| crystal | symmetry | case | functional | remark | result | expt. |
|---|---|---|---|---|---|---|
| ZnC2S4 | P21/c | -1% uniaxial strain along [001] | r²SCAN+D3(BJ) | - | atomic volume 18.3 Å³/atom | - |
| NaAgB2S4 | I422 | - | PET-OMat-S (machine-learned potential) | without LO-TO splitting | ω_max(Γ) 728 cm-1 | - |
| GeSi3C3Sn | P3m1 | at 12 GPa | DFT (LDA) | - | density of states within about 0.2 eV of the Fermi energy 0.176 states/eV per atom | - |
| w-boron nitride | P63mc | - | non-SCC DFTB (tight binding) | without LO-TO splitting | ω_max(Γ) 962 cm-1 | BN (hexagonal, AA' stacking, P63/mmc): highest zone-centre phonon = 1366 cm⁻¹ (Raman spectroscopy) |
| SnSi4C5 | P3m1 | - | GFN1-xTB (tight binding) | without LO-TO splitting | ω_max(Γ) 877 cm-1 | - |
| CuAu-I ordered GaInAs2 | P-4m2 | - | DFT (LDA) | - | lowest zone-center optical phonon frequency (negative if imaginary) 55.88 cm-1 | - |
| SiGe3N4O2 | P1 | +1.6% uniaxial strain along [010] | MACE-MPA-0+D3(BJ) (machine-learned potential) | - | E_strained − E_unstrained 1.529 meV atom⁻¹; σ (uniaxial, tension positive) 2.261 GPa | - |
| PbSi2N4 | Pm | - | DFT-PBE | - | mass density 6.014 g/cm^3; mean nearest-neighbour distance 1.835 Å; unit cell dimension a 7.866 Å; b 3.109 Å; lattice parameter c 7.976 Å; cell angle beta (conventional cell) 115.3 ° | - |
| Sn6SSe3Te2 | C2/m | +2.4% (001) biaxial strain, out-of-plane dimension fixed | DFT (r2SCAN) | - | mean nearest-neighbour distance 3.014 Å; shortest bond length from Te to its first coordination sphere 3.093 Å; longest center-to-vertex distance in the Te coordination polyhedron 3.303 Å | - |
| zirconium nitride (ZrN) | Fm-3m | in the TiN lattice | DFT-PBE | - | density of states within about 0.2 eV of the Fermi energy 0.257 states/eV per atom; average Fermi velocity 12.23 10⁵ m/s | - |
| molybdenum diphosphide (MoP2) | C2/m | [010] axis strained uniaxially by +2% | DFT-PBEsol | - | longest center-to-vertex distance in the P coordination polyhedron 2.743 Å; mean lateral strain ε_lat -0.331 % | - |
| TiMo | Pm-3m | - | DFT-PBE | - | mass density 7.542 g/cm^3; mean nearest-neighbour distance 2.740 Å; unit cell dimension a 3.164 Å; shortest interatomic distance involving Mo 2.740 Å | - |
| ordered Mg0.5Zn0.5O | Cm | +2.4% strain along [010], no Poisson relaxation | HSE06@PBE | - | calculated band-gap energy 3.59 eV | Mg0.5Zn0.5O (alloy): band gap = 4.5 eV (film) |
| Lu6ZnInC2 | P4/mmm | - | PET-MAD-S 1.6 (machine-learned potential) | - | GH 69.04 GPa; Hill-averaged Young's modulus 166.5 GPa; elastic stiffness c11 196.1 GPa; elastic stiffness c12 44.04 GPa; elastic stiffness c13 42.12 GPa; elastic stiffness c33 199.0 GPa | - |
| Sn3GeSi2N8 | Pm | -3.6% biaxial strain in the (001) plane | DFT-PBEsol | doubtful | hole eff. mass (directional harmonic avg.) 1.581 m₀ | - |
| CoPt3Cu3 | Imm2 | biaxially strained by +0.75% in the (001) plane | DFT-PBE | - | net magnetization 0.32 μB per atom | - |
| ordered Mg0.25Cd0.25Zn0.5Te | Cm | - | DFT (r2SCAN) | - | shortest bond length from Zn to its first coordination sphere 2.648 Å; longest center-to-vertex distance in the Zn coordination polyhedron 2.675 Å | - |
| CdZn3S2Se2 | R3m | - | hybrid DFT (HSE06) | - | calculated Eg^dir 2.385 eV | - |
| ordered ZnSn0.5Si0.5O3 | R3 | - | rigid-ion Morse (force field) | - | B0 159 GPa | - |
| rock-salt strontium selenide | Fm-3m | [001] axis strained uniaxially by -1.2% | GW (G0W0 from PBE) | - | calculated Eg^dir 4.069 eV | unstrained SrSe (NaCl structure, Fm-3m): smallest direct gap = 4.47 eV (2 K, at X) |
| LuBiGa2O6 | P4/mmm | - | DFT-PBEsol | - | elastic stiffness c33 336.7 GPa; elastic stiffness c44 95.42 GPa; Poisson's ratio (Hill) 0.284; longitudinal wave velocity of the polycrystalline aggregate 5.963 km s⁻¹; polycrystalline shear wave velocity 3.275 km s⁻¹; Debye temperature (elastic) 487.4 K | - |
| PbCdS2 | R3m | - | PET-OMat-S (machine-learned potential) | - | formation energy per atom -0.50 eV per atom | - |
| Pt3Bi2 | P-3m1 | - | DFT-PBEsol | without LO-TO splitting | ω_max(Γ) 159 cm-1 | - |
| Hf3TiCN3 | P4mm | biaxially strained by +2% in the (110) plane | DFT (r2SCAN) | - | relative change in the (110) interplanar spacing -0.853 % | - |